DFT results

DFT-r2SCAN predicts that Ba5OS4 (R-3m) has a volume of 30 Å³/atom. DFT-r2SCAN predicts that Ti6PdGe (Pm-3) has a volume of 16 Å³/atom. DFT-r2SCAN gives Li2BeSiS4 (I-4) a volume of 18 Å³/atom. DFT-r2SCAN gives Fe2Co3Ga (P-3m1) a volume of 11 Å³/atom. DFT-r2SCAN gives beta-NiZn (Pm-3m) a volume of 12 Å³/atom. Measurements on NiZn (Pm-3m) find a volume of 12.30 Å³/atom (diffraction). DFT-r2SCAN gives Zr2Ni2Be15 (R-3m) a volume of 10 Å³/atom. DFT-r2SCAN predicts that Rb3AuGe4 (Pmmn) has a volume of 33 Å³/atom. As measured, it has a volume of 32.68 Å³/atom (diffraction). DFT-r2SCAN predicts that CaPt6Ga4 (P-6m2) has a volume of 16 Å³/atom. r²SCAN+rVV10 gives half-Heusler ThNiSn a volume of 23 Å³/atom. Measurements on it find a volume of 23.35 Å³/atom (diffraction). r²SCAN+rVV10 gives HgCdTeSe (R3m) a volume of 32 Å³/atom. DFT-r2SCAN predicts that SnMo6Se8 Chevrel phase has a volume of 21 Å³/atom. vdW-DF-cx gives aluminum monotelluride (Fm-3m) a volume of 25 Å³/atom.